Simulation summary

## monoclinic GeSi5N8 [Pm, no. 6], In incorporated on the Si sublattice (site 4 of 5), on 1 of 10 sublattice sites
PBEsol results
remark: doubtful: the moment doesn't fit the electron count, so bands are partly filled on this k-mesh
M_tot per cell: 0.667 μB
highest spin moment of any atom: 0.134 μB

## PdZnAl, (110) film, about 8 Å thick, with Ga for the outermost Zn
optB86b-vdW results
DOS within ~0.2 eV of E_F: 0.445 states/eV per atom

## In2GaAs2Sb [Imm2], (100) surface, 4.3 Å film
vdW-DF2 results
EA: 3.7 eV

## Cd3Mg4ZnS5Se3 [Cm]
HSE06@PBE results
calculated energy band gap: 2.6 eV

## InSbTe3, atomically thin sheet
PET-OMAD-S (machine-learned potential) results
mean 2D Young's modulus: 40.72 N/m

## rhombohedral MoSeTe [R3m, no. 160], atomically thin sheet, 2-layer
r2SCAN+D3(BJ) results
remark: doubtful
harmonic mean of the directional hole effective masses: 1.629 m₀

## rocksalt titanium nitride
PBE results
E_form: -1.7 eV/atom
measured: formation enthalpy = -80 kcal/mol (298 K)

## trigonal GaAlBi2 intermetallic [P3m1, no. 156]
PBEsol results
C44: 17.46 GPa

## W2Mo2S5Se3, I incorporated on the Se sublattice (site 2 of 3) in a sheet, 11.1% I-doped
PBEsol results
remark: doubtful
ionization energy: 3.9 eV

## InGaNAs [R3m], (11-20) surface, 7.4 Å film
PBE results
remark: doubtful: it includes the strain energy of another functional's geometry
surface energy: 0.5 J m⁻²

## 2Ha-tantalum diselenide, neutral O interstitial defect, supercell of 24 atoms
r2SCAN results
DOS within ~0.4 eV of E_F: 0.405 states/eV per atom

## AlGa3B4N4As4 [P-6m2]
mBJ results
harmonic mean of the directional hole effective masses: 0.221 m₀

## hexagonal vanadium monoselenide (VSe) [P63/mmc, no. 194], (11-20) surface plane, 7.3 Å thin film
PBEsol results
remark: not the ground state
nearest-neighbor distance averaged over all atoms: 2.470 Å
slab thickness between the outermost nuclei: 5.976 Å
smallest interatomic separation: 2.416 Å

## trigonal zirconium titanium nitride (ZrTi2N3) [P-3m1, no. 164], Ta incorporated on the Zr sublattice, on 1 of 4 sublattice sites
r2SCAN results
substitution energy: 1.6 eV

## trigonal NaLi2Ga3S3Se3 [P31m, no. 157]
PBEsol+D3(BJ) results
remark: doubtful: it includes the strain energy of another functional's geometry
E_form: -0.9 eV/atom

## orthorhombic CoTe2 [Pnnm]
PBE results
a-axis lattice constant: 5.357 Å
cell parameter along the b axis: 6.341 Å
c-axis lattice parameter: 3.941 Å
ρ: 7.792 g/cm³
nearest-neighbor distance averaged over all atoms: 2.596 Å
smallest interatomic separation: 2.596 Å
measured: a = 5.318, b = 6.319, c = 3.886 Å (single crystal, 293 K, single-crystal X-ray diffraction, on the paper's own axes), density = 8 g/cm³ (marcasite, from X-ray cell)

## InScO3 [P63/mmc], (10-10) surface, 9.0 Å film
PBE results
nearest-neighbor distance averaged over all atoms: 2.080 Å
slab thickness between the outermost nuclei: 7.864 Å
smallest interatomic separation: 1.937 Å

## (11-20)-oriented trigonal InGaSbAs surface [P3m1, no. 156], 8.7 Å thin film
HSE06 results
ionization energy: 5.3 eV

## (001)-oriented CrB-type ZrNi surface, 4.1 Å thin film
EAM (force field) results
surface energy: 2.1 J m⁻²

## tetragonal LiCuIn4 intermetallic [I422, no. 97], (100) surface plane, 6.7 Å thin film
PBE results
electron work function: 4.0 eV

## trigonal Cd3ZnSe2Te2 [P3m1, no. 156], neutral Cd on the Se site (next to 1 Cd and 3 Zn), vs. pure elements, 32 atoms/cell
r2SCAN+D4 results
remark: doubtful: it includes the strain energy of another functional's geometry
formation enthalpy: 3.5 eV

## SrFe2HfO6 [R3]
PBE results
highest spin moment of any atom: 3.729 μB

## ScInN2 [C2/m]
PBE results
remark: doubtful: it includes the strain energy of another functional's geometry
E_form: -0.8 eV/atom

## orthorhombic ZnSb [Pbca]
LAK results
remark: doubtful: it includes the strain energy of another functional's geometry
E_form: -0.1 eV/atom
measured: formation enthalpy = -3.6 kcal/mol (298 K)

## trigonal PtOSe [P3m1, no. 156]
LDA results
calculated energy band gap: 0.0 eV

## (100)-oriented orthorhombic LiGaSSe surface [Pmn21, no. 31], 5.8 Å thin film
HSE06@PBE results
calculated energy band gap: 2.9 eV

## WGeSi, (110) slab, ~9 Å thick
PBEsol results
DOS within ~0.2 eV of E_F: 0.622 states/eV per atom

## InGaPAs [Cm], neutral P-on-As antisite (next to 1 Ga and 3 In), 36-atom cell
PBE results
mean radial displacement of the defect's first coordination shell (positive outward): -0.065 Å
largest displacement magnitude among host-lattice atoms: 0.070 Å

## trigonal GaAlNAs [P3m1, no. 156], neutral Ga on the Al site (next to 4 N), supercell of 32 atoms
SCAN results
DOS within ~0.4 eV of E_F: 0.084 states/eV per atom

## cubic cesium palladium fluoride (Cs2PdF6) [Fm-3m, no. 225], (110) surface plane, 6.3 Å thin film
r2SCAN results
EA: 4.7 eV

## tetragonal ZrGa3 intermetallic [I4/mmm, no. 139], (100) surface plane, 3.9 Å thin film
LDA results
remark: doubtful
DOS within ~0.2 eV of E_F: 0.596 states/eV per atom

## monoclinic Ga6P3Sb2As [C2, no. 5]
PBE results
calculated minimum vertical band gap: 0.220 eV